Formula & Space group & System & Method & Remark & Result & measured \\
\hline
zinc-blende cadmium sulfide & F$\bar{4}$3m & - & vdW-DF-cx & - & ΔH$_f$ -0.6 eV per atom & formation enthalpy = -148 kJ/mol (give or take 0.022, at 298 K, by oxide melt solution calorimetry) \\
gadolinium aluminate perovskite & - & - & rev-vdW-DF2 & - & spin magnetic moment of Gd 6.80 Bohr magnetons & ordered moment = 6.1 μB (for Gd, below 0.83 of the Néel temperature, neutron diffraction) \\
osmium dioxide & P4$_2$/mnm & - & r²SCAN0 & - & volume 11 Å^3/atom & volume = 10.75 Å³/atom (diffraction) \\
orthorhombic LaFeO3 & Pnma & - & r2SCAN & - & ΔH$_f$ -2.8 eV per atom & formation enthalpy = -1374 kJ/mol (298 K) \\
1T-chromium ditelluride & - & - & r2SCAN & - & unit cell dimension a 3.862 Å; unit cell dimension c 6.237 Å & a = 3.79, c = 6.1 Å (1T, quoted from earlier experiment) \\
sodium lutetium sulfide & R$\bar{3}$m & - & r2SCAN & - & cohesive energy 4.93 eV per atom & - \\
C15 HfCo$_2$ & Fd$\bar{3}$m & - & revTPSS & - & volume 13 Å^3/atom & volume = 13.68 Å³/atom (diffraction) \\
cesium silver bismuth bromide double perovskite & - & - & vdW-DF-cx & - & calculated minimum direct energy gap 2.25 eV & Cs2AgBiBr6 (Fm-3m): smallest direct gap = 2.5 eV (film, optical absorption) \\
Ni2TiSn & Fm-3m & - & r²SCAN+rVV10 & - & net magnetic moment μ 0.0 μB per atom & - \\
Ce15B8N25 & R-3c & - & PBE0 & - & ΔH$_f$ -1.4 eV per atom & - \\
chalcopyrite cadmium germanium arsenide & I$\bar{4}$2d & r2SCAN+rVV10 optimized structure & r²SCAN+rVV10 with independent particles and HSE06's gap & at long wavelengths & n 3.64; birefringence Δn 0.109 & refractive index = 3.58 (chalcopyrite), size of the birefringence = 0.096 (single crystal, positive uniaxial) \\
alpha-TiPt & - & - & HSEsol & - & spin magnetic moment of Ti 0.41 Bohr magnetons & - \\
geikielite (MgTiO3) & R-3 & - & LDA & - & ε$_s$ 18 & static permittivity = 16 (ceramic, at 1 MHz) \\
δ-yttrium sulfide & P2$_1$/m & geometry optimized with r2SCAN & G0W0 from r²SCAN & - & calculated minimum direct energy gap 2.91 eV & band gap = 2.58 eV (monoclinic) \\
hcp osmium & - & - & OFR2 & - & G$_{iso}$ 275 GPa; Young's modulus (isotropic average) 682 GPa; polycrystalline Poisson's ratio ν 0.237; elastic constant C$_{11}$ 784 GPa; elastic constant C$_{12}$ 244 GPa; elastic constant C$_{13}$ 241 GPa & shear modulus = 275.2 GPa (single crystal, Hill average of measured single-crystal constants), Young's modulus = 675.2 GPa (single crystal, Hill average of measured single-crystal constants), Poisson's ratio = 0.25 (hexagonal, 293 K), C11 = 749.5 GPa (single crystal, 300 K), C12 = 229.9 GPa (single crystal, 300 K), C13 = 217.8 GPa (single crystal, 300 K) \\
alpha-magnesium antimonide & - & r2SCAN+rVV10 optimized structure & r²SCANh & - & calculated band gap 0.9 eV & band gap = 0.82 eV (hexagonal) \\
brownmillerite Sr$_2$Co$_2$O$_5$ & Ima2 & - & PBE+U & - & calculated band gap 0.0 eV & - \\
Li$_2$EuGeS$_4$ & I$\bar{4}$2m & - & r²SCAN+rVV10 & in its own antiferromagnetic order & net magnetic moment μ 0.0 μB per atom & - \\
CsCdInTe$_3$ & C2/c & - & r²SCANh & - & calculated minimum direct energy gap 2.20 eV & band gap = 1.78 eV (direct) \\
Cs2W3O9(TeO3) & P63 & - & PBE & - & bulk modulus B$_0$ 45 GPa & - \\
V2AlC MAX phase & P63/mmc & - & r²SCAN+D4 & without LO-TO splitting & ω$_{max}$(Γ) 706 cm-1 & - \\
Mn$_3$B$_4$ & Immm & - & r2SCAN & - & cohesive energy 5.30 eV per atom & - \\
Zr$_5$Ge$_3$ & P6$_3$/mcm & - & MACE-MPA-0 (a learned potential that was trained on PBE), at its own relaxed structure and not DFT's & - & ΔH$_f$ -0.8 eV per atom & - \\
bcc rubidium & - & - & rVV10 & - & volume 82 Å^3/atom & volume = 88.23 Å³/atom (77 K, diffraction) \\
Ruddlesden–Popper Sr$_3$Ti$_2$O$_7$ & - & - & B3LYP & - & unit cell dimension a 3.927 Å; unit cell dimension c 20.462 Å & a = 3.903 Å \\
CsNbB$_2$O$_6$ & Pmn2$_1$ & - & r²SCAN+rVV10 & - & ΔH$_f$ -2.7 eV per atom & - \\
rhombohedral bismuth telluride & - & r2SCAN+rVV10 optimized structure & evGW0 & - & calculated minimum direct energy gap 0.90 eV & smallest direct gap = 0.18 eV \\
ferric selenite & P6$_3$/m & - & r²SCAN0 & - & unit cell dimension a 7.906 Å; unit cell dimension c 7.305 Å & a = 7.872, c = 7.326 Å (single crystal, single-crystal X-ray diffraction) \\
A15 V3Si & Pm-3n & - & vdW-DF3-opt2 & - & elastic constant C$_{33}$ 239 GPa; elastic constant C$_{44}$ 67.6 GPa; elastic constant C$_{66}$ 67.6 GPa & C44 = 76.6 GPa (4.2 K) \\
α-cerium dicarbide & - & - & r2SCAN & - & unit cell dimension a 3.829 Å; unit cell dimension c 6.405 Å & a = 3.875, c = 6.477 Å (CaC2 type, 5 K, neutron diffraction) \\
titanium trisulfide & P2$_1$/m & - & optB88-vdW & without LO-TO splitting & ω$_{max}$(Γ) 529 cm-1 & highest zone-centre phonon = 556 cm⁻¹ (monoclinic, 300 K, Raman spectroscopy) \\
CdI2-type manganese(II) iodide & - & - & RPBE & - & volume 45 Å^3/atom & - \\